Ga₃BN₂As₂ in Cm by OFR2 => calculated band gap 0.0 eV
Ru₃AuAl₄ in Pmmm by DFT (r2SCAN) => calculated band gap 0.0 eV
PoSe2 in C2/m by r2SCAN+rVV10 => calculated band gap 0.7 eV
zircon-type LuVO4 in I41/amd, +0.8% biaxial strain in the (001) plane by hybrid DFT (HSE06) => calculated band gap 4.6 eV; vs expt.: unstrained LuVO4 (I41/amd): band gap = 3.8 eV (single crystal)
NbOIBr in P1 by DD-r2SCANH => calculated band gap 2.1 eV
CuAgHgSiTe₄ in I-4 by DFT (PBEsol) => calculated band gap 0.0 eV
B4 MgSe, under biaxial strain of +2% in the (0001) plane by RS-DDH => calculated band gap 4.0 eV; vs expt.: unstrained MgSe (zincblende, F-43m): band gap = 4.0 eV
LiAgSe in F-43m by HSEsol => calculated band gap 1.1 eV
Ga4N3P in Cm by HISS => calculated band gap 1.1 eV
KNaCdS₂ in P2/c by DFT (PBEsol) => calculated band gap 1.7 eV
Ag₂PdSn in P4/mmm by hybrid DFT (HSE06) => calculated band gap 0.0 eV
TiCr₂Mn in F-43m by hybrid DFT (HSE06) => calculated band gap 0.0 eV
Pt₂Pd₂In in Immm by hybrid DFT (HSE06) => calculated band gap 0.0 eV
GaAl6As7 in R3m by GW (G0W0@PBE) => calculated band gap 1.8 eV
Bi2Te2O7 in C2/m, -2% uniaxial strain along [100] by DSH => calculated band gap 4.3 eV
RbMgH₂Cl in P4/mmm by DD-RSH-CAM => calculated band gap 4.3 eV
BaPtZn₂Ge in I4mm by hybrid DFT (HSE06) => calculated band gap 0.0 eV
1T-PtS₂ in P-3m1, +0.75% shear, axes [1-100] and [0001] by PBEsol0 => calculated band gap 1.9 eV; vs expt.: unstrained PtS2 (P-3m1): band gap = 0.95 eV (layer-type structure)
Ti3Cu in Fm-3m by DFT-LDA => calculated band gap 0.0 eV
SnS₂ in Pnnm by r2SCANh => calculated band gap 0.6 eV; vs expt.: SnS2 (P-3m1): band gap = 2.2 eV (298 K, direct)
Cs2LaBiTe4 in P2/m by HISS => calculated band gap 2.2 eV
InAl₂NAs₂ in Imm2, under biaxial strain of -0.75% in the (100) plane by SOGGA (remark: doubtful: the gap is so narrow that the bands may be crossed or inverted) => calculated band gap 0.1 eV
La₃ZnIn₂ in P4/mmm by SCAN+rVV10 => calculated band gap 0.0 eV
GaTaO4 in Cmmm, +2% uniaxial strain along [010] by hybrid DFT (HSE06) => calculated band gap 3.7 eV; vs expt.: unstrained GaTaO4 (P2/c): band gap = 4.61 eV (powder, diffuse reflectance)
BaAlAu₂Zn in I-4m2 by HSE12s+SOC => calculated band gap 0.0 eV
Ba₂Hg₃Ga in Pmm2 by DFT (r2SCAN) => calculated band gap 0.0 eV
Mg₂CdSe₂Te in Cmc2₁, -1% uniaxial deformation along [100] by hybrid DFT (HSE06) => calculated band gap 2.7 eV
Fe₃Co₄Ge₂ in P-3m1 by hybrid DFT (HSE06) => calculated band gap 0.0 eV
LaYIrPd in F-43m by DFT (r2SCAN) => calculated band gap 0.0 eV
Y₂In₂Se₃S₃ in P1 by hybrid DFT (HSE06) => calculated band gap 2.0 eV
SnGe2STe2 in P3m1, at 1 GPa by DFT (r2SCAN) => calculated band gap 0.6 eV
V2Ni5Pd in I4/mmm by PBEsol+DMFT => calculated band gap 0.0 eV